- Gd1 Ru2 (P63/mmc): PBE0 cell volume per atom 18 A^3/atom
- Pt1 Te1 (R-3m): r2SCAN+rVV10 cell volume per atom 23 A^3/atom [measured: volume = 22.65 Å³/atom (diffraction)]
- orthorhombic InVO4: r2SCAN, at 300 K with vibrations cell volume per atom 14 A^3/atom [measured: volume = 13.53 Å³/atom (diffraction)]
- CrB-type ScSi: HSE06 cell volume per atom 18 A^3/atom
- Ba1 Fe2 Se3 (Pnma): vdW-DF-cx cell volume per atom 23 A^3/atom [measured: volume = 24.50 Å³/atom (5 K, diffraction)]
- Ag7 As1 S6 (P213): rev-vdW-DF2 cell volume per atom 21 A^3/atom [measured: volume = 20.52 Å³/atom (diffraction)]
- C15 NbCo2 (Fd-3m): PBEsol cell volume per atom 12 A^3/atom [measured: volume = 12.95 Å³/atom (diffraction)]
- ThSi2 (P6/mmm): BLYP cell volume per atom 22 A^3/atom [measured: volume = 20.38 Å³/atom (diffraction)]
- B4 Ce1 (P4/mbm): optB88-vdW cell volume per atom 11 A^3/atom [measured: volume = 10.64 Å³/atom (diffraction)]
- pyrite-type SiP2 (Pa-3): r²SCAN cell volume per atom 16 A^3/atom [measured: volume = 15.28 Å³/atom (diffraction)]
- rock-salt ScN: r2SCAN+D4 cell volume per atom 11 A^3/atom [measured: volume = 11.46 Å³/atom (diffraction)]
- tetragonal Ni3P: AM05 cell volume per atom 11 A^3/atom [measured: volume = 10.98 Å³/atom (diffraction)]
- alpha-KHF2 (I4/mcm): PET-OMATPES (a learned potential that was trained on r2SCAN), at its own relaxed structure and not DFT's cell volume per atom 13 A^3/atom [measured: volume = 13.68 Å³/atom (diffraction)]
- B2 TiRu (Pm-3m): BEEF-vdW cell volume per atom 15 A^3/atom [measured: volume = 14.42 Å³/atom (diffraction)]
- Ga2 S4 Sr1 (Fddd): PBEsol cell volume per atom 23 A^3/atom
- Na2Ta4O11 (R-3c): B3LYP cell volume per atom 12 A^3/atom [measured: volume = 11.99 Å³/atom (diffraction)]
- Na2 O12 Se4 Zn3 (C2/c): PBEsol cell volume per atom 14 A^3/atom [measured: volume = 14.16 Å³/atom (293 K, diffraction)]
- Eu1 Ge3 Ir1 (I4mm): HSE06+D3 cell volume per atom 19 A^3/atom
- Ag1 As1 Se2 (R-3m): PBE+D3 cell volume per atom 21 A^3/atom [measured: volume = 22.54 Å³/atom (diffraction)]
- B6 Cl1 K3 O10 (R3m): vdW-DF-cx cell volume per atom 13 A^3/atom [measured: volume = 12.99 Å³/atom (296 K, diffraction)]
- Ag2 O2 Pd1 (Immm): SCAN cell volume per atom 14 A^3/atom [measured: volume = 13.56 Å³/atom (diffraction)]
- Ge1 Na2 S4 Sr1 (R3c): rVV10 cell volume per atom 24 A^3/atom [measured: volume = 23.15 Å³/atom (296 K, diffraction)]
- B4 Y1 (P4/mbm): r2SCAN+D3 cell volume per atom 10 A^3/atom [measured: volume = 10.16 Å³/atom (diffraction)]
- Ba1 Cu1 Er2 O5 (Pnma): r²SCAN cell volume per atom 13 A^3/atom [measured: volume = 13.53 Å³/atom (diffraction)]
- β-LiAl (Fd-3m): rev-vdW-DF2 cell volume per atom 16 A^3/atom
- TiCl4 (P21/c): PBEsol cell volume per atom 34 A^3/atom [measured: volume = 29.62 Å³/atom (150 K, diffraction)]
- C15 LaRu2: HSEsol cell volume per atom 18 A^3/atom [measured: volume = 19.49 Å³/atom (diffraction)]
- BaTe4O9 (C2/c): PBE+D3 cell volume per atom 17 A^3/atom [measured: volume = 16.88 Å³/atom (293 K, diffraction)]
- α-MnS: vdW-DF2 cell volume per atom 19 A^3/atom [measured: volume = 17.82 Å³/atom (diffraction)]
- CsCl-type CsAu: PBE+D3 cell volume per atom 38 A^3/atom [measured: volume = 38.60 Å³/atom (293 K, diffraction)]
- 211 MAX phase V2AlC: r2SCAN+rVV10 cell volume per atom 12 A^3/atom
- A15 Nb3Au: PBEsol cell volume per atom 17 A^3/atom [measured: volume = 17.73 Å³/atom (diffraction)]